BaNbO2N in P4mm
functional: r²SCAN
remark: without LO-TO splitting
top zone-centre optical mode: 807 cm^-1

Ba3Sr2Si2N6 in No. 15, hole-type charge carriers
functional: HSE06 with spin–orbit coupling
S (900 K, doping 1e+18 cm⁻³): 746 uV/K
S (900 K, doping 1e+19 cm⁻³): 547 uV/K
S (900 K, doping 1e+20 cm⁻³): 350 uV/K
S (900 K, doping 1e+21 cm⁻³): 158 uV/K

Li2W2O7 in No. 2
functional: r²SCAN
heat capacity per unit mass at constant volume and 298 K: 0.400 J/(g K)

Nb5Te4 in No. 87, Te 3d XPS peak, reference: NiTe2, in space group 164
functional: r²SCAN
core-electron binding energy (CEBE) measured from the Fermi level: 573.49 eV
core-level binding energy shift: 0.87 eV
initial-state contribution to the core-level shift: 0.34 eV
final-state part of the XPS binding energy shift: 0.53 eV

SiO2 in No. 122
functional: r²SCAN
root-mean-square displacement of Si along one axis at 0 K: 0.043 angstrom
root-mean-square displacement of O along one axis at 0 K: 0.061 angstrom

TiO2-II
functional: r²SCAN
mean atomic volume: 10.2 Å3/atom
experimental value: TiO2 (P42/mnm): volume 10.39 Å³/atom (diffraction)

TlCr3S5 in No. 12
functional: r²SCAN
heat capacity per unit mass at constant volume and 298 K: 0.385 J/(g K)

ordered Cs2K0.5Li0.5GaF6 in No. 166
functional: r²SCAN
closest Ga–F contact distance: 1.88 angstrom
closest Li–F contact distance: 2.02 angstrom
closest K–F contact distance: 2.55 angstrom
closest Cs–F contact distance: 3.14 angstrom

GaAsO4 in C2221
functional: r²SCAN
maximum thickness-shear-mode (TSM) coupling coefficient k²: 2.2 %
thin-film piezo coefficient e31f (max.): 0.22 C/m2
maximum piezoelectric energy-harvesting figure of merit (FOM): 0.9 GPa

CoB2O4 in C2/c
functional: r²SCAN+U
remark: without LO-TO splitting
top zone-centre optical mode: 1124 cm^-1

Sr3Ga4O9 in No. 2
functional: r²SCAN
rms displacement of Sr along the a axis at 298 K: 0.092 angstrom
Sr rms displacement from equilibrium along b, ⟨u_b²⟩^(1/2), at 298 K: 0.089 angstrom
Sr c-axis RMS displacement at 298 K: 0.091 angstrom
rms displacement of Ga along the a axis at 298 K: 0.084 angstrom
Ga rms displacement from equilibrium along b, ⟨u_b²⟩^(1/2), at 298 K: 0.079 angstrom
Ga c-axis RMS displacement at 298 K: 0.079 angstrom

Ba2CaB6O12 in No. 167
functional: r²SCAN
closest B–O contact distance: 1.32 angstrom
closest Ca–O contact distance: 2.37 angstrom
closest Ba–O contact distance: 2.78 angstrom